With PBEsol, we obtain for Ra2FeTaO6 (space group Fm-3m) (remark: not the ground state) a highest spin magnetic moment among all atomic sites of 3.928 μB. With vdW-DF-C09, we obtain for a (010)-oriented surface of AgMnO₂ (space group #12) (8.6 Å thick) (remark: not the ground state) a highest spin magnetic moment among all atomic sites of 3.686 μB. With LDA, we obtain for Cl₅Cs₂Ni (space group #107) a highest spin magnetic moment among all atomic sites of 0.600 μB. Calculations on triclinic CuO₄W with r2SCAN+rVV10 (remark: not the ground state) yield a highest spin magnetic moment among all atomic sites of 0.706 μB. In experiments on it, the ordered moment is 0.67 μB (triclinic cuproscheelite, for Cu). With AK13, we obtain for a neutral arsenic vacancy in Al₃AsGaP₃ (space group #6) (supercell of 32 atoms) a highest spin magnetic moment among all atomic sites of 0.221 μB. Calculations on LiMnSb (space group #129) with r²SCAN yield a highest spin magnetic moment among all atomic sites of 4.345 μB. With r2SCAN+D3(BJ), we obtain for a sheet of B₂C₈CuN₈ (space group #12) (2 layers thick) a highest spin magnetic moment among all atomic sites of 0.752 μB. Calculations on a (100)-oriented surface of Ba₂NbO₆Tb (space group #87) (5.9 Å thick) with HISS yield a highest spin magnetic moment among all atomic sites of 5.810 μB. Calculations on the (100) surface of Rb2RuCl5Br (space group I4mm) (7.0 Å film) with HSEsol yield a highest spin magnetic moment among all atomic sites of 1.524 μB. With LDA, we obtain for CaCu₃O₁₂Si₄ (space group #204) a highest spin magnetic moment among all atomic sites of 0.587 μB. Calculations on NdBr3 (space group Cmcm) with HSE03 yield a highest spin magnetic moment among all atomic sites of 2.846 μB. With PBEsol+U, we obtain for 6H-Ba₃CaO₉Ru₂ (remark: not the ground state) a highest spin magnetic moment among all atomic sites of 1.185 μB. With r²SCAN, we obtain for a (010) film of Cs₄O₄Ru (thickness ≈ 13 Å, indices referred to the ordered cell, S substituted for the outermost O) (remark: doubtful: the cells may differ in a second way, such as a distortion that only some of them made, so their differences needn't come from the stated change) a highest spin magnetic moment among all atomic sites of 1.347 μB. Calculations on substitutional carbon on the oxygen site in scheelite-type LuO₄V (space group #88) (1/16 substitution) with PBEsol (remark: doubtful: differences from other cells or methods may come from unequal k-meshes, smearings or other settings) yield a highest spin magnetic moment among all atomic sites of 0.797 μB. Calculations on Br₆Li₂U (space group #12) with PBEsol+SOC yield a highest spin magnetic moment among all atomic sites of 1.624 μB and a maximum on-site orbital magnetic moment (absolute value) of 3.291 μB. With r²SCAN, we obtain for a neutral calcium vacancy in CaLiN (space group #131) (supercell of 24 atoms) a highest spin magnetic moment among all atomic sites of 0.353 μB. Calculations on Sr2CoGe2O7 (space group P-421m) with PBEsol yield a highest spin magnetic moment among all atomic sites of 2.403 μB. In the lab, it shows an ordered moment of 2.81 μB (for Co, 2.5 K, neutron powder diffraction). Calculations on F₆NiPd (space group #148) with r2SCAN+rVV10 yield a highest spin magnetic moment among all atomic sites of 1.701 μB. With HSE06, we obtain for a (110)-oriented surface of MnSn₄Te₅ (space group #79) (20.7 Å thick) (remark: not the ground state) a highest spin magnetic moment among all atomic sites of 4.512 μB. Calculations on a neutral Sn-on-Na antisite (site 2 of 2) in Na2CdSnCl6 (space group R3) (30-atom cell) with MS0 (remark: doubtful: the cell may not be fully relaxed) yield a highest spin magnetic moment among all atomic sites of 0.283 μB. Calculations on substitutional oxygen on the fluorine site (site 2 of 5) in F₇HK₂Ti (space group #11) (1/28 substitution) with PBEsol (remark: doubtful: the result may have an error that comes from the set-up or the analysis) yield a highest spin magnetic moment among all atomic sites of 0.623 μB. Calculations on a (110)-oriented surface of Ba₂MnO₆Po (space group #225) (11.6 Å thick) with vdW-DF-C09 (remark: not the ground state) yield a highest spin magnetic moment among all atomic sites of 2.695 μB. Calculations on a sheet of Cl₃HMn (space group #2) (2 layers thick) with r²SCAN (remark: not the ground state) yield a highest spin magnetic moment among all atomic sites of 4.545 μB. Calculations on the (100) surface of MnAuO3 (space group P21/m) (13.3 Å film) with HSE06 (remark: not the ground state) yield a highest spin magnetic moment among all atomic sites of 3.459 μB.